DFT results

rVV10 run on C5FeS5 (C2/c) finished: computed smallest direct gap = 1.890 eV
DFT-HSE06 run on rhombohedral ordered Cd0.75Hg0.25S (R3m), (11-20)-plane biaxial strain: +2% finished: computed smallest direct gap = 1.333 eV, median energy of the optical transitions = 6.320 eV
DFT-HSE06 run on orthorhombic Mg5BeNiSe8 (Immm) finished: computed smallest direct gap = 0.910 eV
DFT-HSE06 run on orthorhombic Cs2ZnSi (Cmcm), (001)-plane biaxial strain: -2% finished: computed smallest direct gap = 1.035 eV, hole mass (harmonic mean over directions) = 0.611 m_e, energy relative to the unstrained cell = 2.471 meV/atom, mean in-plane stress, positive in tension = -0.533 GPa
HSE06+D3 run on triclinic C8H14O6Te2 (P-1) finished: computed smallest direct gap = 5.163 eV
AM05 run on monoclinic SrZrSbPO8 (Cm), keeping the SrZrSbAsO8 lattice finished: computed smallest direct gap = 3.027 eV
QSGW run on orthorhombic phosphorus trifluoride (Ama2), (100)-plane biaxial strain: +1.5% finished: computed smallest direct gap = 11.63 eV
DFT (LDA) run on InNbO4 (P2/c), +1.5% uniaxial strain along [010] finished: computed smallest direct gap = 3.243 eV
HSE06+D3 run on trigonal Se (P3121), +0.75% shear strain between [0001] and [1-100] finished: computed smallest direct gap = 2.408 eV, energy relative to the unstrained cell = 0.064 meV/atom, shear stress = 0.116 GPa; vs observed: unstrained Se (P3221): smallest direct gap = 1.95 eV (at an unstated temperature)
DFT-r2SCAN run on monoclinic ordered Mg2Cd0.5Hg0.5SnSe4 (Pm), keeping the Mg4CdHgZn2Se8 lattice (remark: doubtful: a control may not isolate what it is meant to, or may not be quite as described) finished: computed smallest direct gap = 0.564 eV
DFT (LDA) run on monoclinic C13H11Br2N2Sb (Cm), at 4 GPa finished: computed smallest direct gap = 1.930 eV
HSE06+D3 run on C6H8O5 (P2/c), at 4 GPa finished: computed smallest direct gap = 4.297 eV